Calculated properties

Task: estimate the HSE06@PBE result for wurtzite InP (P63mc).
Answer: calculated smallest direct gap 1.417 eV
In the lab, InP (P63mc) shows a band gap of 1.42 eV (nanostructure, 300 K, photoluminescence).

Task: estimate the DFT (PBEsol) result for BiScO3 (R3m).
Answer: calculated smallest direct gap 3.273 eV

Q: What does PBE+D3(BJ) give for β-Si3N4 (P63/m) (started as P63)?
A: The calculated smallest direct gap is 4.521 eV.
Experiment gives Si3N4 (cubic spinel, Fd-3m) a band gap of 4.8 eV (powder, soft X-ray absorption and emission spectroscopy).

Q: What does DFT (PBE) give for WMoSTe3 (Pmc21) (+3% biaxial strain parallel to (001))?
A: The calculated smallest direct gap is 0.739 eV.

Q: What does B3LYP+D3(BJ) give for Y6GaAlN8 (C2/m)?
A: The calculated smallest direct gap is 2.277 eV.

Q: What does DFT (PBEsol) give for Mg3CdO4 (Pm-3m) (-2% biaxial strain parallel to (001))?
A: The calculated smallest direct gap is 3.156 eV.

Task: estimate the DFT (PBE) result for KBiHf2O6 (Amm2) (at 15 GPa).
Answer: calculated smallest direct gap 4.188 eV

Task: estimate the DFT (PBE) result for CuPt-ordered InGaAs2 ((0001) in-plane biaxial strain of +2.4%, no out-of-plane cell relaxation) (remark: doubtful: the gap is so narrow that the bands may be crossed or inverted).
Answer: calculated smallest direct gap 0.025 eV
In the lab, Ga0.5In0.5As (alloy, F-43m) shows a band gap of 0.72 eV (polycrystal, 300 K, direct, n = 5e16 to 2.5e18 cm-3, photoconductivity).

Task: estimate the GW (G0W0@PBE) result for monoclinic NaOH ((010) in-plane biaxial strain of +2.25%, no out-of-plane cell relaxation).
Answer: calculated smallest direct gap 5.708 eV

Q: What does hybrid DFT (HSE06) give for Pb2SSe (Pmmn) (at 1.5 GPa)?
A: The calculated smallest direct gap is 0.774 eV.
In experiments on PbS0.5Se0.5 (alloy, Fm-3m) at ambient pressure, the band gap is 0.33 eV (300 K).

Task: estimate the mBJ result for Al2AsSb (P3m1).
Answer: calculated smallest direct gap 1.014 eV

Task: estimate the RPBE result for ZrTiO4 (P-4m2).
Answer: calculated smallest direct gap 2.489 eV
As measured, ZrTiO4 (alloy, Pbcn) has a band gap of 3.65 eV (diffuse reflectance at room temperature).

Q: What does HSE06+D3(BJ)-ATM give for In2GaAlO6 (P-6m2) (-1.5% strain applied along the [11-20] axis)?
A: The calculated smallest direct gap is 4.144 eV.

Q: What does TPSS give for orthorhombic LaLuO3?
A: The calculated smallest direct gap is 4.488 eV.
In experiments on it, the optical gap is 5.6 eV (at an unstated temperature, on a single crystal).

Task: estimate the DFT (r2SCAN) result for gamma-WO3.
Answer: calculated smallest direct gap 1.433 eV
In the lab, it shows a smallest direct gap of 3.5 eV (direct optical gap, photoelectrochemical).

Task: estimate the hybrid DFT (HSE06) result for Sn2SrCaHf4O12 (I4/mmm).
Answer: calculated smallest direct gap 4.440 eV

Task: estimate the PBE0 result for Ge5Si3 (P3m1) (at 2 GPa).
Answer: calculated smallest direct gap 1.682 eV

Q: What does DFT (PBE) give for Sn4Ge2HfSiO16 (Fmmm) (strained +2.4% in shear between [001] and [010])?
A: The calculated smallest direct gap is 1.079 eV.

Q: What does DFT (r2SCAN) give for stishovite (SiO2) (P42/mnm)?
A: The calculated smallest direct gap is 6.441 eV.
When SiO2 (P42/mnm) is measured, the optical gap is 8.75 eV (single crystal, 290 K, optical absorption threshold).

Task: estimate the hybrid DFT (HSE06) result for Li5NCl2 (R-3m) (uniaxial [1-100] strain of +1.5%, laterally clamped).
Answer: calculated smallest direct gap 3.138 eV

Task: estimate the DFT (PBE) result for Pd3Nb2Se8 (Pbam) ((010) in-plane biaxial strain of -3.6%, no out-of-plane cell relaxation).
Answer: calculated smallest direct gap 0.242 eV

Task: estimate the HSE06@PBE result for Rb2BaZnF6 (P4/mmm).
Answer: calculated smallest direct gap 5.938 eV

Task: estimate the WC result for InAlAsSb (Pmm2).
Answer: calculated smallest direct gap 0.152 eV

Q: What does DFT (LDA) give for Ba2Hf7S16 (R-3)?
A: The calculated smallest direct gap is 1.703 eV.